Simulation summary

Within r2SCAN meta-GGA, Ni3ZnAl2 intermetallic (P4/mmm) is found to have a density of states within about 0.2 eV of the Fermi level of 0.448 states/eV per atom. In the lab, unstrained AlFe (Pm-3m) shows an ordered moment of 0 μB (for Fe). B2 AlFe (-1% uniaxial deformation along [110]) was studied in DFT-LDA, where its density of states within about 0.2 eV of the Fermi level equals 1.147 states/eV per atom, its mean Fermi velocity equals 3.116 10⁵ m/s, its spin polarisation near the Fermi level equals -62.35 % and its largest spin moment on one atom equals 0.640 μB. Within r²SCAN+D3(BJ), MoNbSSe5W (Cm) (biaxially strained by +2.4% in the (001) plane) is found to have a density of states within about 0.2 eV of the Fermi level of 0.304 states/eV per atom, an energy relative to the unstrained cell of 15.04 meV/atom and a mean in-plane stress, positive in tension of 4.979 GPa. CN4Nb5 (R-3m) was studied in DFT-LDA (remark: doubtful), where its density of states within about 0.2 eV of the Fermi level equals 0.477 states/eV per atom. Within DFT (PBEsol), Ni6Ga2Zn intermetallic (C2/m) is found to have a density of states within about 0.2 eV of the Fermi level of 0.888 states/eV per atom. Within DFT (PBEsol), PbMoF6 (lead molybdenum fluoride) (I4/m) is found to have a density of states within about 0.2 eV of the Fermi level of 0.982 states/eV per atom, a spin polarisation near the Fermi level of 100 %, a largest spin moment on one atom of 1.677 μB and an energy relative to the R-3m structure of -24.82 meV/atom. ScHfN (P-6m2) was studied in LAK, where its density of states within about 0.2 eV of the Fermi level equals 0.356 states/eV per atom. PuPt2 (Fd-3m) was studied in r2SCAN meta-GGA (remark: doubtful: the average over energy may be far from the value at the Fermi level itself, and can even change the other way), where its density of states within about 0.2 eV of the Fermi level equals 1.645 states/eV per atom. rhombohedral Bi (+1.5% uniaxial deformation along [11-20]) was studied in HSE12s (remark: doubtful: the k-mesh, or the interpolation on it, may be too coarse), where its density of states within about 0.2 eV of the Fermi level equals 0.050 states/eV per atom. La5P4Sb (R-3m) was studied in r2SCAN meta-GGA, where its density of states within about 0.2 eV of the Fermi level equals 0.133 states/eV per atom. Within DFT (PBEsol), La2Sc4Bi2S (lanthanum scandium bismuth sulfide) (Cm) is found to have a density of states within about 0.2 eV of the Fermi level of 1.045 states/eV per atom. Within DFT (PBEsol), Ag4Au5Mn intermetallic (P2/m) (remark: not the ground state) is found to have a density of states within about 0.2 eV of the Fermi level of 0.334 states/eV per atom, a spin polarisation near the Fermi level of -21.89 % and a largest spin moment on one atom of 3.987 μB. Within r²SCAN-L, Pd3Sn intermetallic (Fm-3m) is found to have a density of states within about 0.2 eV of the Fermi level of 0.427 states/eV per atom and a mean Fermi velocity of 8.245 10⁵ m/s. Within HSE06 hybrid DFT, Sc2OsPd intermetallic (P4/mmm) is found to have a density of states within about 0.2 eV of the Fermi level of 0.218 states/eV per atom, a shear modulus (Hill average) of 70.67 GPa, a Young's modulus (Hill average) of 181.7 GPa, an elastic constant C11 of 265.1 GPa, an elastic constant C12 of 90.90 GPa and an elastic constant C13 of 86.33 GPa. Within r2SCAN meta-GGA, Ta5Nb intermetallic (P-3m1) (-1.5% uniaxial deformation along [0001]) is found to have a density of states within about 0.2 eV of the Fermi level of 1.193 states/eV per atom, an energy relative to the unstrained cell of 2.604 meV/atom and a uniaxial stress, positive in tension of -2.955 GPa. Within AM05, Ge3SiTa2 (C2) is found to have a density of states within about 0.2 eV of the Fermi level of 0.303 states/eV per atom. FeCo3Ag intermetallic (Cmcm) (lattice parameters set to FePd3Ag values) was studied in r2SCAN meta-GGA, where its density of states within about 0.2 eV of the Fermi level equals 0.574 states/eV per atom, its spin polarisation near the Fermi level equals -53.73 % and its largest spin moment on one atom equals 3.146 μB. FeMnNi3 intermetallic (Cmcm) was studied in DFT (PBEsol) (remark: doubtful), where its density of states within about 0.2 eV of the Fermi level equals 0.831 states/eV per atom. Within DFT-LDA, ScPt5P (scandium platinum phosphide) (P4/mmm) is found to have a density of states within about 0.2 eV of the Fermi level of 0.218 states/eV per atom. Within DFT (PBEsol), Mn4C3O (Cmmm) is found to have a density of states within about 0.2 eV of the Fermi level of 0.491 states/eV per atom, a spin polarisation near the Fermi level of 22.53 %, a shear modulus (Hill average) of 130.1 GPa, a Young's modulus (Hill average) of 335.1 GPa, a largest spin moment on one atom of 2.356 μB and a Poisson's ratio (Hill average) of 0.288. Sr2Pd3ZnGe4 (strontium palladium zinc germanide) (P-4m2) was studied in r2SCAN meta-GGA, where its density of states within about 0.2 eV of the Fermi level equals 0.420 states/eV per atom. Within MS-PBEl, VRhCoPd intermetallic (Pmmm) (remark: doubtful) is found to have a density of states within about 0.2 eV of the Fermi level of 0.556 states/eV per atom, a mean Fermi velocity of 3.549 10⁵ m/s, a spin polarisation near the Fermi level of -80.05 % and a largest spin moment on one atom of 1.699 μB. TiNi2Zn intermetallic (P4/mmm) was studied in HSEsol, where its density of states within about 0.2 eV of the Fermi level equals 0.525 states/eV per atom, its mean Fermi velocity equals 4.676 10⁵ m/s, its shear modulus (Hill average) equals 47.78 GPa, its Young's modulus (Hill average) equals 131.1 GPa, its elastic constant C11 equals 211.8 GPa and its elastic constant C12 equals 161.8 GPa. Within TASK, Fe4PtPdNi2 (Cmmm) (at 2.5 GPa) is found to have a density of states within about 0.2 eV of the Fermi level of 0.569 states/eV per atom, a spin polarisation near the Fermi level of -60.21 % and a largest spin moment on one atom of 3.161 μB.